Simulation summary

PBEsol run on Al₅AgMn₄ (P4/mmm) finished: D(E) averaged from about 0.2 eV below to about 0.2 eV above EF = 0.487 states/eV per atom, spin polarization P close to the Fermi level = -33.59 %, maximum spin magnetic moment on a single atom = 2.233 μB, MAE (positive for easy axis) = 0.117 meV atom⁻¹, MAE per unit volume (positive for easy-axis anisotropy) = 1.399 MJ/m³, μ_orb of the most magnetic element = 0.030 μB
r²SCAN+SOC run on Rh₃Cr (Pm3̄m), uniaxial [111] strain of +3.6% finished: net spin moment = 0.44 μB/atom
HSE06 run on ordered NbCoSi₀.₅Ge₀.₅ (P4̄m2), uniaxial [001] strain of +2.4% finished: mean lateral strain ε_lat = -0.606 %
r2SCAN run on CrLaSe₃ (R3̄) finished: crystal density = 6.046 g cm⁻³, nearest-neighbor distance averaged over all atoms = 2.620 Å, unit-cell edge length a = 7.185 Å, c lattice constant = 15.77 Å, Se-site bond length averaged over the 2 nearest neighbours = 2.537 Å
SevenNet-0 (machine-learned potential) run on HfPbS₃ (Pm3̄m) finished: volume per atom = 24.2 Å3/atom [measured: HfPbS3 (Pnma): volume 23.40 Å³/atom (diffraction)]
PBEsol run on NbCs₃Se₂Te₂ (Fmm2) finished: volume per atom = 43.1 Å3/atom
PBEsol run on ScMn2 (Fd-3m), on the lattice of ScOs2 finished: compression modulus = 54 GPa
HSE06 run on RhSrO₆Br (P312) finished: conduction-band effective mass = 1.32 m0
LDA run on MoNbSe₄ (P3̄m1), uniaxial [112̄0] strain of -3% finished: D(E) averaged from about 0.4 eV below to about 0.4 eV above EF = 0.410 states/eV per atom
r²SCAN+D3(BJ) run on PbIn₄Ge₃Te₄ (Pm), (001) plane strained biaxially by +2.25% (remark: doubtful) finished: E(ε) − E(0) = 7.438 meV atom⁻¹
TASK run on PtLi₂H₆ (Fm3̄m) finished: computed band gap = 3.89 eV
PBEsol run on ZnSn₅Se₃Te₃ (P3m1) finished: E_form = -0.16 eV per atom